DFT-PBEsol predicts that Bi$_2$KLiO$_6$ (R3) has a calculated E$_g$^dir of 0.328 eV.
GFN1-xTB (tight binding) gives GeN$_8$Si$_5$ (R$\bar{3}$m) (-2% equibiaxial strain in (0001)) a calculated E$_g$^dir of 2.603 eV.
DFT-PBEsol gives AlN$_5$Sc$_4$ (I4/m) a calculated E$_g$^dir of 1.053 eV.
HSE06@PBE predicts that Al$_4$As$_6$GaIn (C222) has a calculated E$_g$^dir of 1.932 eV.
DFT-PBE predicts that MoSe$_2$Te$_2$W (P3m1) has a calculated E$_g$^dir of 1.011 eV.
DFT (r2SCAN) predicts that GeSi$_7$ (P$\bar{4}$3m) has a calculated E$_g$^dir of 0.588 eV.
DFT-PBE gives AlGa$_2$N$_3$ (Cc) (-3% biaxial strain in (001), no Poisson relaxation) a calculated E$_g$^dir of 2.634 eV. Experimentally, AlGa2N3 (alloy, P63mc) has a band gap of 4.09 eV (film, photoluminescence peak).
hybrid DFT (HSE06) gives Al$_2$GaN$_4$Sc (Cm) a calculated E$_g$^dir of 4.386 eV.
DFT-PBEsol predicts that TiZrO4 (Cmmm) has a calculated E$_g$^dir of 2.184 eV. Experimentally, TiZrO4 (alloy, Pbcn) has a band gap of 3.65 eV (diffuse reflectance at room temperature).
HSE06@PBE predicts that GeO$_8$Si$_3$ (Cmmm) has a calculated E$_g$^dir of 5.554 eV.
mBJ predicts that 2H delafossite copper gallium oxide has a calculated E$_g$^dir of 2.743 eV. In the lab, CuGaO2 (Pna21) shows an optical gap of 1.47 eV (at an unstated temperature, by diffuse reflectance, on a powder).
r2SCAN+rVV10 predicts that GeSi (Cm) has a calculated E$_g$^dir of 0.926 eV.
GW (G0W0@PBEsol) predicts that Sr2PdO3 (Immm) has a calculated E$_g$^dir of 1.968 eV.
PBE0 predicts that Mo$_4$S$_3$Se$_4$Te (Cm) has a calculated E$_g$^dir of 2.261 eV.
hybrid DFT (HSE06) predicts that Cd$_2$O$_6$SiTi (Fm$\bar{3}$m) (same cell size and shape as Ca$_2$TiSiO$_6$) has a calculated E$_g$^dir of 2.185 eV.
GW (G0W0@PBE) gives Cl$_2$CsNa (R$\bar{3}$m) a calculated E$_g$^dir of 7.171 eV.